First-principles data

When CaSc₂Rh₄Ge₃ [P-4m2] is calculated with DFT-r2SCAN, the total magnetic moment per atom is 0.0 Bohr magnetons per atom.
We ran DFT-r2SCAN on K3Mn2O8 [R-3m] and found that its mass per unit volume is 2.95 g/cm³, its energy relative to competing phases is -18 meV atom⁻¹ and its atomization energy per atom is 4.17 eV atom⁻¹.
When MnFe₈ [I4/mmm] is calculated with DFT-r2SCAN, the cell volume per atom is 12 Å3/atom.
When Zr₄TaAl₃ (411) [I4/mcm] is calculated with DFT-r2SCAN (remark: on (411), O next to Al and Zr, H to Ta and Zr), the dissociative chemisorption energy of H₂O with fragments on neighbouring sites at the r²SCAN level is -3.02 eV.
When Na₂NiVF₇ [Imma] is calculated with DFT-HSE06, the computed min. direct gap is 3.65 eV, the mass per unit volume is 3.42 g/cm³ and the energy relative to competing phases is 1 meV atom⁻¹.
We ran DFT-r2SCAN on FeCoSi [P-3m1] and found that its mass per unit volume is 7.41 g/cm³, its energy relative to competing phases is 38 meV atom⁻¹, its atomization energy per atom is 5.04 eV atom⁻¹ and its DOS at the Fermi level is 0.21 per eV per atom.
When pyrostilpnite (Ag₃SbS₃) is calculated with r²SCAN+rVV10, the total magnetic moment per atom is 0.0 Bohr magnetons per atom.
When KAg₂In₃ (311) [Cmcm] is calculated with DFT-r2SCAN, the electron work function is 3.7 eV.
When the (10-16) surface of Fe7Ni2 [P-3m1] is calculated with DFT-r2SCAN, the specific surface energy is 2.6 J m-2.
We ran r²SCAN+rVV10 on ZnF2 [Pbcn] and found that its cell volume per atom is 11 Å3/atom. In the lab, ZnF2 (P42/mnm) shows a volume of 11.56 Å³/atom (diffraction).
When ZnGaON [Pmc2₁] is calculated with DFT-r2SCAN, the cell volume per atom is 12 Å3/atom.
We ran r²SCAN+rVV10 on V5Mo4Al [P4/mmm] (remark: 56% if the elements aren't told apart) and found that its Wulff area fraction of the main facet family is 28 %.
When La₄Mg₃Ag₁₀ [Cmce] is calculated with DFT-r2SCAN, the rigidity modulus is 23 GPa and the elastic modulus is 61 GPa.
We ran DFT-r2SCAN on beta-brass (CuZn) [Pm-3m] and found that its cell volume per atom is 12 Å3/atom. Experimentally, CuZn (Pm-3m) has a volume of 12.77 Å³/atom (diffraction).
We ran DFT-r2SCAN on YHf₅N₆ [C2/m] and found that its formation energy from the elements is -1.9 eV atom⁻¹.
We ran DFT-r2SCAN on CaGa₂B₂O₇ (011) [Cmcm] and found that its specific surface energy is 1.2 J m-2.
We ran DFT-r2SCAN on LaAu₄Zn₆ (10-10) [P-6m2] and found that its specific surface energy is 1.1 J m-2.
When Mn₂CoGe [Imm2] is calculated with DFT-r2SCAN, the minimum site-exchange energy of two unlike atoms is 0.20 eV.
We ran r²SCAN+rVV10 on Sc₂PtSi [Amm2] and found that its total magnetic moment per atom is 0.0 Bohr magnetons per atom.
We ran r²SCAN+rVV10 on PtIn₁₆Ga₁₅Sb₃₂ [I-4m2] and found that its formation energy from the elements is -0.2 eV atom⁻¹.
We ran a search for surface states (r²SCAN+rVV10) on GeAs4Se8 [F-43m] (remark: may differ on a face or cut of like energy) and found that its computed extension of empty surface states into the gap from the conduction band edge is 0.00 eV, its computed intrusion of filled surface bands into the bulk gap is 0.14 eV and its computed energy range of the band gap covered by surface states is 0.14 eV.
We ran DFT-r2SCAN on YNi₄Si (041) [Cmmm] (spin-unpolarized) and found that its electron work function is 3.9 eV.
We ran DFT-HSE06 on Gd6WO12 [R-3] and found that its computed min. direct gap is 4.42 eV and its computed band gap with SOC is 4.23 eV.
When Ti₅Se [C2/m] is calculated with DFT-r2SCAN, the cell volume per atom is 17 Å3/atom.
When the Ni interstitial in Ba₂SiTe₄ [P2₁/m] is calculated with r²SCAN+rVV10, against HSE06's band edges, the defect donor level below the conduction band edge is 1.29 eV and the energy separation between the deepest defect level and the nearest band edge is 0.48 eV.
We ran DFT-r2SCAN on LiCa₂Ge₃ [Pnnm] and found that its mass per unit volume is 3.78 g/cm³, its energy relative to competing phases is -15 meV atom⁻¹, its atomization energy per atom is 3.55 eV atom⁻¹ and its DOS at the Fermi level is 0.17 per eV per atom.
When ordered In₁.₅Ga₀.₅O₃ [R-3] is calculated with r²SCAN+rVV10, the total magnetic moment per atom is 0.0 Bohr magnetons per atom.
When SrTiSi₂O₇ [Cmcm] is calculated with r²SCAN+rVV10, the total magnetic moment per atom is 0.0 Bohr magnetons per atom.
We ran DFT-r2SCAN on Sc₂Mn₃Ir (021) [C2/m] and found that its specific surface energy is 1.8 J m-2.
When Ga₈O₅(BO₄)(BO₃)₃ [Cm] is calculated with DFT-HSE06, the computed min. direct gap is 4.84 eV. Experimentally, Ga8O5(BO4)(BO3)3 (C2/m) has a band gap of 4.46 eV (powder, hydrothermal synthesis).
When TiP4O12 [Pbcn] (no spin) is calculated with DFT-r2SCAN, the computed min. direct gap is 2.80 eV.
When Zr₆CuO [P-1] is calculated with r²SCAN+rVV10, the cell volume per atom is 19 Å3/atom.